Simulation summary

Task: estimate the HISS result for a (110)-oriented AlIrFeNb surface (space group #216) (film 6.4 angstroms in thickness).
Answer: calculated energy band gap 0.00 eV

Q: What does PET-OMat-S (machine-learned potential) give for a (010)-oriented RhRu₅ surface (space group #8) (film 8.1 angstroms in thickness)?
A: The surface energy is 3.14 J/m².

Q: What does r2SCAN+rVV10 give for Pb on the Li site (Pb_Li) in Nb₃LiO₈ (space group #8) (site fraction 1/4) (remark: doubtful: the moment doesn't fit the electron count, so bands are partly filled on this k-mesh)?
A: The total magnetization of the cell is 0.695 μ_B and the highest spin magnetic moment among all atomic sites is 0.109 μ_B.

Q: What does r2SCAN+SOC give for InGa7P2As6 (space group P1)?
A: The calculated widest band gap in the vicinity of the Fermi level is 0.734 eV and the calculated highest occupied to lowest unoccupied eigenvalue gap is 0.734 eV.

Q: What does r2SCAN+D3(BJ) give for F on the O site (F_O) (site 8 of 9) in Al₂O₃ (space group #6) (site fraction 1/18)?
A: The calculated widest band gap in the vicinity of the Fermi level is 4.077 eV and the calculated highest occupied to lowest unoccupied eigenvalue gap is 0.000 eV.
As measured, undoped Al2O3 (R-3c) has a band gap of 9.57 eV (at an unstated temperature, by vacuum ultraviolet spectroscopy).

Q: What does DD-r2SCANH give for a neutral vacant Si site (Va_Si) in ordered SnGe₀.₅Si₁.₅N₄ (space group #160) (calculated in a cell of 28 atoms) (remark: doubtful: the k-points may have missed a band edge, or a crossing of bands)?
A: The calculated widest band gap in the vicinity of the Fermi level is 0.422 eV and the calculated highest occupied to lowest unoccupied eigenvalue gap is 0.422 eV.

Q: What does optB88-vdW give for In₃Ag₂RhLa₃ (space group #157)?
A: The average DOS within approximately ±0.4 eV of the Fermi level is 0.911 states/eV per atom.

Task: estimate the r2SCAN result for a (100)-oriented Ba₂As surface (space group #139) (film 9.8 angstroms in thickness).
Answer: electron work function 2.00 eV